Calculated properties

With rev-vdW-DF2, we obtain for MgSiF$_6$ (No. 123) a mean electron effective mass of 0.74 electron masses.

Calculations on In$_3$AlP$_4$ (No. 215) (-2.4% biaxial strain in the (001) plane) with PBE0@PBE yield a calculated band gap of 2.62 eV. Experimentally, In3AlP4 (alloy, P63mc) has a band gap of 2.05 eV (nanostructure, 300 K, cathodoluminescence).

With LDA, we obtain for ZnWO$_4$ (No. 13) a volume of 10.6 Å³ per atom. Experimentally, it has a volume of 11.03 Å³/atom (diffraction).

With PBEsol, we obtain for wurtzite GaP a lowest optical phonon at the zone centre (negative if imaginary) of 74.86 cm⁻¹.

With PET-OMAD-S (machine-learned potential), we obtain for Ga$_5$AlN$_6$ (No. 8) a volume of 11.2 Å³ per atom.

With PBE, we obtain for InGa$_3$Sb$_4$ (No. 6) (-4.5% uniaxial strain along [001]) a volume of 30.9 Å³ per atom.

With PBEsol, we obtain for NiFe$_7$B$_4$ (No. 35) a density of 7.918 g/cm³, a mean distance to the nearest neighbour of 2.113 Å, a lattice constant a of 4.155 Å, a lattice constant b of 7.026 Å, a lattice constant c of 7.082 Å and a mean distance from the Ni site to its 15 nearest neighbours of 2.456 Å.

Calculations on TiMo3Fe8 (P3m1) (-0.5% uniaxial strain along [0001]) with PET-OMat-S (machine-learned potential) yield an energy relative to the unstrained cell of 0.208 meV/atom and a uniaxial stress, positive in tension of -1.090 GPa.

With PW91, we obtain for monoclinic NiWO$_4$ (-0.75% biaxial strain in the (001) plane) a net magnetic moment of 0.33 μB per atom.

With LDA, we obtain for Ga$_2$TeSe (No. 187) (at 2 GPa) (remark: without LO-TO splitting) a highest zone-center phonon frequency of 310 cm⁻¹.

With MS2, we obtain for AgIn (No. 123) (+3% biaxial strain in the (110) plane, other dimensions held) a calculated band gap of 0.00 eV.

Calculations on CaF2-type CoSi$_2$ (-1% biaxial strain in the (001) plane) with GFN1-xTB (tight binding) yield an energy relative to the unstrained cell of 1.352 meV/atom and a mean in-plane stress, positive in tension of -1.560 GPa.

Calculations on SnPbGeSi (Pmm2) (-3% biaxial strain in the (001) plane) with PBEsol yield a lattice constant a of 4.213 Å, a lattice constant b of 4.219 Å, a lattice constant c of 19.03 Å, a density of 6.285 g/cm³, a mean distance to the nearest neighbour of 2.623 Å and a shortest distance from Pb to its first shell of neighbours of 2.645 Å.

Calculations on LaTiO$_2$Se (No. 123) (on the lattice of LaTiO2S) with r2SCAN+rVV10 yield a calculated band gap of 0.00 eV.

Calculations on YbH2 (Pnma) (-2% uniaxial strain along [100]) with PBEsol yield a lowest optical phonon at the zone centre (negative if imaginary) of 72.39 cm⁻¹ and a mean electronic relative permittivity of 4.862.

With MACE-MPA-0 (machine-learned potential), we obtain for AlSb (F-43m) (+4.5% biaxial strain in the (111) plane) an energy relative to the unstrained cell of 36.34 meV/atom and a mean in-plane stress, positive in tension of 3.974 GPa.

Calculations on calcite-type SrCO$_3$ (No. 167) (+3% uniaxial strain along [1-100]) with PBEsol yield a volume of 14.3 Å³ per atom. In experiments on unstrained SrCO3 (Pnma), the volume is 12.95 Å³/atom (diffraction).

Calculations on HfSiC$_2$ (No. 8) with PET-MAD-S 1.6 (machine-learned potential) yield a lowest optical phonon at the zone centre (negative if imaginary) of 32.98 cm⁻¹.

Calculations on CsYCdSe$_3$ (No. 63) (-1% biaxial strain in the (010) plane) with AM05 yield a volume of 31.3 Å³ per atom. Measurements on unstrained CsYCdSe3 (Cmcm) find a volume of 30.91 Å³/atom (153 K, diffraction).

With PBE, we obtain for KSbS$_2$ (No. 166) a volume of 26.6 Å³ per atom.

Calculations on CuGaAsCl (No. 24) with LDA yield a calculated smallest direct gap of 0.325 eV.

Calculations on LiCu$_3$O$_8$ (No. 38) with PBEsol yield a density of states within about 0.4 eV of the Fermi level of 0.683 states/eV per atom.

Calculations on HfNbCN (No. 123) with MACE-MPA-0 (machine-learned potential) yield a volume of 11.5 Å³ per atom.

Calculations on MgCdZn$_2$Te$_4$ (No. 6) with PBE0@PBE yield a calculated smallest direct gap of 2.778 eV.

Calculations on YAlN2 (C2/m) with r²SCAN yield a formation energy of -1.39 eV per atom.

Calculations on Cu2PN2Br (P-6m2) with PBEsol yield a formation energy of 0.62 eV per atom.

With PW91, we obtain for rhombohedral perovskite BiAlO$_3$ (+1.2% uniaxial strain along [0001]) a calculated smallest direct gap of 3.085 eV.

Calculations on TiSiO$_4$ (No. 65) (-2% biaxial strain in the (001) plane) with PBE (remark: doubtful) yield a static dielectric constant of 80.8. Experiment gives Ti0.5Si0.5O2 (alloy) a static permittivity of 23 (sol-gel film calcined at 600 C, 0.5 kHz to 13 MHz, approximate).

Calculations on rosiaite (PbSb$_2$O$_6$) with SevenNet-l3i5 (machine-learned potential) yield a volume of 15.3 Å³ per atom. In the lab, PbSb2O6 (P-31m) shows a volume of 14.49 Å³/atom (diffraction).

With PBEsol, we obtain for Cd$_4$S$_3$Se (No. 6) a volume of 25.6 Å³ per atom.

With rVV10, we obtain for TiReS$_2$Se$_2$ (No. 156) a net magnetic moment of 0.05 μB per atom.

Calculations on Ga$_3$PAsSb (No. 156) with PBEsol yield a lattice constant a of 4.060 Å, a lattice constant c of 9.968 Å, a density of 5.098 g/cm³ and a mean distance to the nearest neighbour of 2.439 Å.